Crystal & Symmetry & Functional & Volume [A^3/atom] & experiment \\
\hline
cubic Sn3U & Pm-3m, cubic & r2SCAN & 26 & volume 24.75 Å³/atom (diffraction) \\
Sn2O3 & R-3 & r2SCAN+rVV10 & 17 & - \\
HfIrGa & Pnma & r2SCAN & 17 & - \\
hexagonal lanthanum magnesium hexaluminate & P63mc, hexagonal & HSE06 & 9 & - \\
orthorhombic Cs2S4Zn3 & Ibam, orthorhombic & r2SCAN & 26 & - \\
hcp yttrium & - & r2SCAN & 34 & volume 33.01 Å³/atom (diffraction) \\
rhombohedral CeO7Pa2 & R-3m, rhombohedral & HSE06 & 13 & - \\
orthorhombic AlAsSe3 & Cmc21, orthorhombic & rev-vdW-DF2 & 23 & - \\